Computed values

fcc Co was studied in revPBE, where its net moment equals 1.69 μB/atom. Experimentally, Co (Fm-3m) has a saturation moment per atom of 1.7 μB (fcc, bulk phase value).
Within DFT (r2SCAN), the MnCoP (010) surface (Pnma) (6.8 Å thick film) is found to have a net moment of 1.22 μB/atom.
Within DFT (PBEsol), Mo4GaSe8 (F-43m) is found to have a net moment of 0.06 μB/atom.
A sheet of VSnS4 (C2/m) (2 layers) was studied in r²SCAN+rVV10, where its net moment equals 0.15 μB/atom.
Within DFT-LDA, the (110) surface of L10 NiFe (P4/mmm) (7.0 Å film) is found to have a net moment of 1.68 μB/atom.
Within DFT (r2SCAN), a (11-20) film of HfSiC2 (about 10 Å thick (on the ordered crystal's own axes), with V for the outermost Hf) is found to have a net moment of 0.08 μB/atom.
FeCoB (Fmmm) was studied in r²SCAN+rVV10, where its net moment equals 1.18 μB/atom.
Sr2CoNiO5 (P4/mmm) was studied in DFT (PBEsol), where its net moment equals 0.47 μB/atom.
the Fe2CoNi (110) surface (Pmmm) (3.9 Å thick film) was studied in DFT-LDA, where its net moment equals 1.86 μB/atom.
The (100) surface of ScVSn2 (Pmn21) (4.2 Å film) was studied in DFT-LDA, where its net moment equals 0.67 μB/atom.
TiSiCSn (P3m1) was studied in hybrid DFT (HSE06), where its net moment equals 0.34 μB/atom.
L10 CoNi was studied in DFT (r2SCAN), where its net moment equals 1.28 μB/atom. When CoNi (alloy, Fm-3m) is measured, the saturation moment per atom is 1.235 μB (magnetic induction).